Computed values

formula  symmetry  system  theory  remark  result  expt.
Sc2InN3  Immm  -  MACE-MPA-0 (machine-learned potential)  -  lowest zone-centre optic mode frequency (negative when imaginary) 130.9 cm⁻¹  -
LaSbIn₂O₆  P3̄m1  -  DFT (PBEsol)  -  hole conductivity effective mass (directional harmonic mean) 1.614 mₑ  -
β-sodium disulfide  P6₃/mmc  -  HSE06@PBE  -  computed minimum direct band gap 2.304 eV  -
silicon carbide (SiC)  P6̄m2  uniaxially strained by +1% along [11̄00]  rev-vdW-DF2  without LO-TO splitting  ω_max(Γ) 986 cm⁻¹  unstrained SiC (3C (zinc blende), F-43m): highest zone-centre phonon 797.5 cm⁻¹ (292 K, FTIR reflectance)
PbSnO2  P4mm  -2% uniaxial strain along [001]  PBE+D3(BJ)  without LO-TO splitting  ω_max(Γ) 426 cm⁻¹  -
PbHgTe2  R-3m  -  DFT (PBEsol)  -  heat of formation -0.18 eV/atom  -
L10 MnGa  P4/mmm  +1% biaxial strain in the (001) plane  DFT (PBEsol)  -  cell parameter a 2.714 Å; lattice constant c 3.535 Å; ρ 7.951 g/cc; mean distance to the closest neighbouring atom 2.609 Å; shortest Mn nearest-neighbour distance 2.609 Å; distance from Mn to its farthest first-shell neighbor 2.714 Å  -
ZnPbCl6  -  sheet  DFT-LDA  -  me* 1.30 mₑ  -
Fe3ZnN  Pm-3m  -  MACE-MPA-0 (machine-learned potential)  -  K0 165 GPa  -
ordered Ge₀.₅Si₀.₅O₂  C2  -  DFT (PBE)  -  me* 0.60 mₑ  -
NaLiY2S4  Cm  -  SevenNet-l3i5 (machine-learned potential)  -  K0 46 GPa  -
BaMgMnSn₂  P4/nmm  -  DFT (PBE)  -  magnetic moment 0.00 μB/atom  -
HfZr3Se8  P-3m1  +1.5% biaxial strain in the (0001) plane  HSEsol  -  computed minimum direct band gap 0.794 eV  -
Sr2TiPbO6  P4/mmm  -  DFT (PBEsol)  -  computed minimum direct band gap 1.737 eV  -
ZrSiC₂  R3m  uniaxially strained by +2.25% along [0001]  DFT-LDA  -  elastic strain energy 6.579 meV per atom; σ_uniaxial (tensile > 0) 7.321 GPa  -
ordered Hf₀.₅Ti₀.₅NbCN  P3m1  -  r2SCAN meta-GGA  -  cell parameter a 3.073 Å; lattice constant c 10.70 Å; ρ 8.811 g/cc; mean distance to the closest neighbouring atom 2.203 Å; shortest Hf nearest-neighbour distance 2.235 Å; distance from Hf to its farthest first-shell neighbor 2.275 Å  -